Calculated properties

orthorhombic Al2GeN4Zn (space group Pmn21, no. 31) by HSE06 hybrid DFT => calculated smallest direct gap 4.40 eV, calculated electronic band gap Eg with SOC included 4.40 eV
monoclinic NiO9S3 (space group Cc, no. 9) by r2SCAN+U => calculated smallest direct gap 2.38 eV
orthorhombic AgInTe3Zn (space group C222, no. 21) by HSE06 hybrid DFT => calculated smallest direct gap 0.98 eV
MgCr2S4 (space group Fd-3m) by HSE06 hybrid DFT => calculated smallest direct gap 2.88 eV, density 3.24 g/cc
YCuTe2 (space group P2/m) by HSE06 hybrid DFT => calculated smallest direct gap 1.21 eV
half-Heusler GaLiSi by HSE06 hybrid DFT => calculated smallest direct gap 2.14 eV
HgAl2O(BO3)2 (space group R32) by HSE06 hybrid DFT => calculated smallest direct gap 4.16 eV
orthorhombic BaOSZn (space group Cmcm, no. 63) by r2SCANh => calculated smallest direct gap 3.70 eV, density 5.35 g/cc, E_hull (compound itself excluded from the hull) -12 meV per atom
Sb2TeBr (space group R-3m) by HSE06 hybrid DFT => calculated smallest direct gap 0.30 eV
ilmenite-type CaO3Sn by HSE06 hybrid DFT => calculated smallest direct gap 5.08 eV
tetragonal F6Li2V (space group P42/mnm, no. 136) by r2SCAN+U => calculated smallest direct gap 1.50 eV
tetragonal BCuHg2S4 (space group I-4, no. 82) by HSE06 hybrid DFT => calculated smallest direct gap 1.25 eV
monoclinic NbO8V3 (space group Cm, no. 8) by HSE06 hybrid DFT => calculated smallest direct gap 2.42 eV, density 4.28 g/cc, E_hull (compound itself excluded from the hull) 22 meV per atom
orthorhombic BaLu2Te4 (space group Pnma, no. 62) by HSE06 hybrid DFT => calculated smallest direct gap 1.40 eV
rhombohedral CaHfO3 (space group R3c, no. 161) by r2SCAN0 => calculated smallest direct gap 7.57 eV, calculated electronic band gap Eg with SOC included 7.51 eV, density 6.87 g/cc, E_hull (compound itself excluded from the hull) 17 meV per atom
monoclinic LaMo2O6 (space group P21, no. 4) by r2SCAN+U => calculated smallest direct gap 1.58 eV
cubic Ag3FO4Se (space group P-43m, no. 215) by HSE06 hybrid DFT => calculated smallest direct gap 2.94 eV
monoclinic Cu2Ga2SeTe3 (space group C2, no. 5) by HSE06+D3 => calculated smallest direct gap 1.51 eV, calculated electronic band gap Eg with SOC included 1.31 eV, density 6.07 g/cc, E_hull (compound itself excluded from the hull) 10 meV per atom
triclinic Li2SbSe3 (space group P-1, no. 2) by HSE06 hybrid DFT => calculated smallest direct gap 2.01 eV, calculated electronic band gap Eg with SOC included 1.94 eV
tetragonal Ag2AlGaS4 (space group I-4, no. 82) by HSE06 hybrid DFT => calculated smallest direct gap 2.71 eV
monoclinic Ag4CdGe2S7 (space group Cc, no. 9) by HSE06 hybrid DFT => calculated smallest direct gap 1.92 eV
anti-Ruddlesden-Popper OP2Sr4 (space group I4/mmm, no. 139) by HSE06 hybrid DFT => calculated smallest direct gap 1.99 eV
cubic Cl2Hg3Se2 (space group I213, no. 199) by HSE06 hybrid DFT => calculated smallest direct gap 2.96 eV, calculated electronic band gap Eg with SOC included 2.87 eV; vs measured: band gap = 3.2 eV, band gap = 3.2 eV (diffuse reflectance)
rhombohedral Cu3K3P2 (space group R-3m, no. 166) by HSE06 hybrid DFT => calculated smallest direct gap 2.09 eV